DFT results

Calculations on Al2B2N3Sb (P3m1) (at 20 GPa) with PET-OMAD-S (machine-learned potential) yield a volume of 10.1 Å³ per atom.
Calculations on B1 cerium monocarbide with PBE+D3 yield a volume of 17.1 Å³ per atom.
With MACE-MPA-0 (machine-learned potential), we obtain for CoFeBaAs2 (I-4m2, no. 119) ((100) in-plane biaxial strain of -1.2%) a volume of 19.5 Å³ per atom.
Calculations on NiFeMn (Cm, no. 8) with PET-OMat-S (machine-learned potential) yield a volume of 10.7 Å³ per atom.
With DFT-PBEsol, we obtain for MoW2S6O3 (Cmmm, no. 65) a volume of 22.6 Å³ per atom.
With DFT-PBEsol, we obtain for Ca2Ge (dicalcium germanide) (P63/mmc, no. 194) a volume of 25.7 Å³ per atom. In experiments on Ca2Ge (P63mc), the volume is 31.39 Å³/atom (diffraction).
With DFT-PBE, we obtain for tetragonal barium metatitanate (ε_[001] = -1.5%, uniaxial) a volume of 13.4 Å³ per atom. In the lab, unstrained BaTiO3 (P4mm) shows a volume of 12.81 Å³/atom (298 K, diffraction).
Calculations on SnZrGeSi3N8 (R3m, no. 160) (ε_[0001] = +2.4%, uniaxial) with DFT-r2SCAN yield a volume of 10.5 Å³ per atom.